Formula & Symmetry & Case & measured & Method & Remark & Result \\
\hline
HfZrO$_{4}$ & #7 & $\mathrm{Ta_{Hf}}$ center, atomically ordered alloy & - & PBE0 & some electrons of Ta_Hf(-3) may be the host's own & transition level above valence band (-1/-3) 5.54 eV \\
In$_{3}$GaP$_{4}$ (1 0 0) & #215 & terminated by half a plane of In over 2 P, from the bulk band edges & - & hybrid DFT (HSE06) & - & ionization energy 5.0 eV \\
o'-P$_{2}$O$_{5}$ & - & $\mathrm{N_{O}}$ center, crystallographic site 4c, frac. coords. [0.23, 0.25, 0.01] & - & r2SCAN+rVV10 with HSE06 band edges & further charges may be stable & unpaired electrons (charge 0) 1; unpaired electrons (charge -1) 0.00 \\
AgCuS & Cmcm & Ag vacancy, in the growth that favours it most & - & r2SCAN with HSE06 band edges & - & formation energy with Fermi level in mid gap -0.06 eV \\
Cu$_{2}$CdGeSe$_{3}$S (0 1 0) & #8 & terminated by half a plane of CuSe over CuSe, from the bulk band edges & - & hybrid DFT (HSE06) & - & electron affinity 5.0 eV \\
CuTi(PO$_{4}$)$_{2}$ (0 1 1) & #11 & terminated by half a plane of O over Cu, half a plane of O and P & - & DFT (r2SCAN) & - & surface energy 0.6 J/m² \\
ZnMn2O4 & I41/amd & (001) surface, ending in half a plane of Zn over Mn2O4 & - & r2SCAN+U & - & calculated gap at face 1.14 eV \\
La2Rh2In & P4/mbm & - & - & DFT (r2SCAN) & - & formation energy -0.8 eV per atom \\
BaAuSbTe$_{3}$ (0 0 1) & #11 & terminated by Te over Sb, Te and Ba, from the bulk band edges & - & r2SCAN+rVV10 & - & electron affinity 4.3 eV \\
spinel ZnFe$_{2}$O$_{4}$ & - & $\mathrm{V_{Fe}}^{0}$ center, at the Fe-rich extreme & - & r2SCAN+U & - & change of net moment 4 μB \\
Rh2O3(II)-type Al$_{2}$O$_{3}$ & - & $\mathrm{Mn_{Al}}$ center & - & r2SCAN with HSE06 band edges & further charges may be stable & emission width at 300 K (hole capture at charge -1) 0.80 eV \\
La$_{4}$Co$_{3}$MnO$_{12}$ (1 $\bar{1}$ 2) & #2 & terminated by 4 O over O & - & DFT (r2SCAN) & - & tensile surface stress averaged over directions 0.4 N/m \\
Sr$_{4}$SeS$_{3}$ & #12 & $\mathrm{N_{Se}}$ center, defect formation energy minimized over growth conditions & - & r2SCAN+rVV10 with HSE06 band edges & - & formation energy with Fermi level at valence band top (charge +1) 0.89 eV; formation energy with Fermi level at valence band top (charge 0) 1.49 eV; formation energy with Fermi level at valence band top (charge -1) 3.09 eV \\
CsEuBr$_{3}$ (1 0 0) & #62 & terminated by 2 Br over Cs & - & r2SCAN+rVV10 & - & surface energy 0.3 J/m² \\
orthorhombic Sb$_{2}$Se$_{3}$ (1 0 1) & - & terminated by Se over Se, from the bulk band edges & Sb2Se3 (orthorhombic, Pbnm setting, Pnma): ionisation energy = 5.13 eV ((100) face, XPS valence band edge and secondary electron cut-off) & r2SCAN+rVV10 & - & ionization energy 5.8 eV \\
Sr$_{2}$P & #164 & - & - & r2SCAN+rVV10 & - & exfoliation energy 44.6 meV/Å²; exfoliation energy 253 meV/atom; exfoliation energy from a better stacking 45.5 meV/Å²; layer states at Fermi level 0.91 per eV per atom; layer work function 3.21 eV \\